DFT results

In the lab, unstrained AgAlSe2 (I-42d) shows a = 5.968 Å. In the lab, unstrained AgAlSe2 (chalcopyrite, I-42d) shows a density of 5.07 g/cm³ (X-ray). chalcopyrite AgAlSe2 [I-42d] (-1.5% biaxial strain in the (110) plane) was studied in GGA-PBE, where its lattice constant a equals 6.027 Å, its lattice constant c equals 10.96 Å, its density equals 4.888 g/cm³, its mean distance to the nearest neighbour equals 2.471 Å, its shortest distance from Al to its first shell of neighbours equals 2.410 Å and its longest distance from Al to its first shell of neighbours equals 2.419 Å.
Within GGA-PBE, Ta2HfNbCo6Ga2 [P3m1] is found to have an energy of formation of -0.30 eV per atom.
ordered Ge0.5Si2.5C [Pmm2] (ε_biax = +0.5% in the (001) plane) was studied in GFN1-xTB (tight binding), where its volume equals 16.2 Å³ per atom.
Within DFT-LDA, ordered InBr0.5I0.5 [Cm] (ε_biax = +2% in the (001) plane) is found to have a longest distance from Br to its first shell of neighbours of 3.311 Å and a strain normal to the (001) plane of -2.004 %.
Within GGA-PBEsol, hcp Tc [P63/mmc] is found to have a density of states within about 0.2 eV of the Fermi level of 0.970 states/eV per atom and a mean Fermi velocity of 5.174 10⁵ m/s.
ZnCo6P4 [P-6m2] was studied in r²SCAN, where its volume equals 11.0 Å³ per atom.
In2Si3O9 [P63/mcm] was studied in DFT-LDA (remark: doubtful), where its hole mass (harmonic mean over directions) equals 1.986 m_e.
Within WC, klockmannite copper(II) selenide [P63/mmc] is found to have a density of states within about 0.4 eV of the Fermi level of 0.358 states/eV per atom.
FeCoZnSi [F-43m] was studied in PET-OMat-S (machine-learned potential), where its energy of formation equals 0.01 eV per atom.
Within GGA-PBEsol, AuAgSn8 [C222] is found to have an energy of formation of -0.07 eV per atom.
Within GGA-PBE, RbAgAu6S4 [Cm] (uniaxially strained by +1% along [010]) is found to have a volume of 28.1 Å³ per atom.
Within r²SCAN, CaSnMoO6 [P312] is found to have an energy of formation of -2.33 eV per atom.
Within HSE06+D3(BJ), GaInAsBi [R3m] is found to have a calculated band gap of 0.00 eV.
In the lab, unstrained CdTe (F-43m) shows a volume of 34.01 Å³/atom (diffraction). wurtzite CdTe [P63mc] (+2% biaxial strain in the (0001) plane) was studied in PET-OMat-S (machine-learned potential), where its volume equals 37.3 Å³ per atom.
A freestanding sheet of W3Se5Te was studied in r²SCAN (remark: doubtful), where its ionization potential equals 5.05 eV.
Within GGA-PBE, LiGaC [P63/mmc] is found to have a density of 3.900 g/cm³, a mean distance to the nearest neighbour of 2.218 Å, a lattice constant a of 3.407 Å, a lattice constant c of 7.511 Å and a mean distance from the Ga site to its 3 nearest neighbours of 1.967 Å.
Hf2TiC3 [I4/mmm] was studied in PET-OMat-S (machine-learned potential), where its volume equals 11.8 Å³ per atom.
When ZnS (F-43m) is measured, the volume is 20.51 Å³/atom (diffraction). Within DFT-LDA, zinc-blende ZnS [F-43m] is found to have a volume of 19.0 Å³ per atom.
Within HSE06@PBE, a freestanding sheet of gallium(II) sulfide (GaS) is found to have an electron affinity of 3.34 eV.
TaNbCN [Cm] (-3.6% uniaxial strain along [010]) was studied in DFT-LDA, where its density of states within about 0.4 eV of the Fermi level equals 0.374 states/eV per atom.
Within GGA-PBEsol, RuCoPt2Si8 [P4mm] is found to have a density of states within about 0.4 eV of the Fermi level of 0.295 states/eV per atom.
Pb4SnSe5 [I4/mmm] (+2.4% biaxial strain parallel to (001), zero out-of-plane strain) was studied in GGA-PBEsol, where its energy relative to the unstrained cell equals 13.65 meV/atom and its mean in-plane stress, positive in tension equals 3.077 GPa.
HfGeTi2O8 [Pmm2] (-3% biaxial strain parallel to (001), zero out-of-plane strain) was studied in SCAN, where its calculated band gap equals 3.13 eV.
In the lab, FeVO4 (P-1) shows an ordered moment of 4.51 μB (for Fe, the largest of three sites, along the ellipse's major axis, at 2 K, by neutron diffraction). Within r2SCAN0, ferric vanadate (FeVO4) [Cmcm] (remark: not the ground state) is found to have a largest spin moment on one atom of 4.312 μB.